Computed values

crystal & symmetry & system & method & remark & volume [Å³/atom] & expt. \\
\hline
GePb2C2 & R3m, #160 & - & PET-OMAD-S (machine-learned potential) & - & 18.4 & - \\
Au2PdIn3Sn6 & Cm, #8 & (100) biaxial strain, ε = -1.5% & GGA-PBEsol & - & 24.6 & - \\
BaZnFeH6 & F-43m & - & DFT-LDA & - & 9.8 & - \\
CrTi4NbN6 & P-3m1, #164 & uniaxial strain ε = +0.5% along [0001] & PET-OMat-S (machine-learned potential) & - & 9.7 & - \\
Ge2SiC3 & Cm, #8 & - & GGA-PBEsol & - & 13.3 & - \\
Mg6S3Te2Se & P31m, #157 & (0001) biaxial strain, ε = +1% & DFT-LDA & - & 25.9 & - \\
MnCuP & P-62m, #189 & - & GGA-PBE & - & 12.4 & - \\
cubic rhenium(VI) oxide & Pm-3m, #221 & (110) biaxial strain, ε = +1% & TPSS & - & 13.8 & unstrained ReO3 (Pm-3m): volume 13.02 Å³/atom (diffraction) \\
Co2NiSi6 & P-3m1, #164 & uniaxial strain ε = -1.2% along [0001] & GGA-PBE & - & 12.9 & - \\
LiPdGa2 & Fm-3m, #225 & - & MACE-MPA-0 (machine-learned potential) & - & 14.8 & volume 13.87 Å³/atom (diffraction) \\
ordered W0.5Mo0.5Te2 & P-6m2, #187 & - & rVV10 & - & 26.6 & - \\
FeCoPt & P3m1 & - & SevenNet-l3i5 (machine-learned potential) & - & 12.6 & - \\
cobalt monoaluminide (CoAl) & R-3m, #166 & - & GGA-PBE & - & 13.0 & - \\
TiNb2MoN4 & P3m1, #156 & (11-20) biaxial strain, ε = +0.5% & PET-MAD-S 1.6 (machine-learned potential) & - & 10.5 & - \\
In2GaP3 & C2221 & - & MACE-MPA-0 (machine-learned potential) & - & 24.7 & - \\
sodium indium double tungstate (NaInW2O8) & P2/c, #13 & 100% unlike-species pairs, P2/c ordering & GGA-PBEsol & - & 12.1 & NaInW2O8 (P2/c): volume 12.27 Å³/atom (diffraction) \\
Eu3Au8Sn4 & P63mc, #186 & - & PBE+U & - & 23.7 & - \\
Au3Cd & Pm-3m, #221 & - & optB88-vdW & - & 18.7 & Au3Cd (P4/mmm): volume 17.46 Å³/atom (diffraction) \\
Hf2Si3C5 & P3m1, #156 & (11-20) biaxial strain, ε = +3% & GGA-PBEsol & - & 13.0 & - \\
δ-MoN & P63mc & at 10 GPa & r²SCAN & - & 9.8 & MoN (P63mc) at ambient pressure: volume 10.01 Å³/atom (diffraction) \\
Pb3ZrTi2O9 & Cmm2, #35 & - & PET-OMAD-S (machine-learned potential) & doubtful: it relaxed to a cell whose proportions differ from the given one's by over 8% & 13.2 & - \\
zinc-blende Si0.5Ge0.5 & - & - & GGA-PBEsol & - & 21.2 & - \\
VNbN2 & P-3m1, #164 & - & DFT-LDA & - & 9.4 & - \\
ordered Hf0.75Zr0.25O2 & P-4m2, #115 & at a pressure of 12 GPa & PET-MAD-S 1.6 (machine-learned potential) & - & 10.6 & - \\